First-principles data

Calculations on BaSnHf₂O₆ (space group Pmm2) with PBE0@PBE yield a calculated band-gap energy of 4.91 eV.

Calculations on GaAlO₃ (space group Cm) (+3% biaxial strain in the (100) plane) with DFT-PBEsol yield a volume per atom of 10.2 Å³ per atom.

Calculations on GeS (space group R3m) with RPBE (remark: doubtful: it relaxed to a cell whose proportions differ from the given one's by over 8%) yield a minimum optical phonon frequency ω_min at the Γ point (imaginary modes negative) of 162.4 cm-1.

Calculations on wurtzite CdS (space group P6₃mc) (+1% uniaxial strain along [11-20]) with PBE+D3(BJ) yield an energy relative to the unstrained structure of 0.342 meV/atom and a uniaxial stress σ (positive in tension) of 0.435 GPa.

With PW91, we obtain for Cr3Si-type Ta₃Si a mean density of states in a window of roughly ±0.2 eV centred on E_F of 1.087 states/eV per atom.

With DFT-PBEsol, we obtain for ordered GaSb₀.₇₅As₀.₂₅ (space group P-43m) a mean density of states in a window of roughly ±0.2 eV centred on E_F of 0.021 states/eV per atom.

Calculations on CdCl₂ (space group R-3m) with rVV10 yield a compression modulus of 25 GPa.

Calculations on NiPdSi2 (space group P21) (+3% biaxial strain in the (100) plane) with LAK yield a mean density of states in a window of roughly ±0.2 eV centred on E_F of 0.223 states/eV per atom.

Calculations on Ge2N2O (space group Cc) with DFT-PBE yield a volume per atom of 10.0 Å³ per atom. Experimentally, Ge2N2O (Cmc21) has a volume of 13.68 Å³/atom (diffraction).

With AM05, we obtain for PbSnSbBi (space group R3m) (remark: doubtful: it relaxed to a cell whose proportions differ from the given one's by over 8%) a mean density of states in a window of roughly ±0.2 eV centred on E_F of 0.231 states/eV per atom and a mean magnitude of the group velocity on the Fermi surface of 6.486 10⁵ m/s.

Calculations on Sr₂HfPbO₆ (space group Amm2) with DFT (LDA) yield a CBM effective mass of 0.26 m0.

With DFT-PBE, we obtain for ordered Al₀.₂₅Ga₀.₇₅Sb (space group P3m1) (at 4 GPa) (remark: doubtful: the gap is so narrow that the bands may be inverted) a hole effective mass m_h* harmonically averaged over directions of 0.080 m0.

Calculations on In₆WO₁₂ (space group R-3) with mBJ yield a calculated direct band gap of 4.037 eV.

Calculations on cubic CsPbBr₃ (space group Pm-3m) (+2% uniaxial strain along [110]) with GW (G₀W₀@PBE) yield a calculated band-gap energy of 2.38 eV.

Calculations on InGa₂As₂Sb (space group P3m1) (+4.5% biaxial strain in the (0001) plane, other dimensions held) with DFT-PBE (remark: doubtful) yield a mean density of states in a window of roughly ±0.2 eV centred on E_F of 0.037 states/eV per atom.

Calculations on ordered CdS₀.₂Te₀.₈ (space group R3m) with DFT-HSE06 yield a calculated direct band gap of 1.055 eV.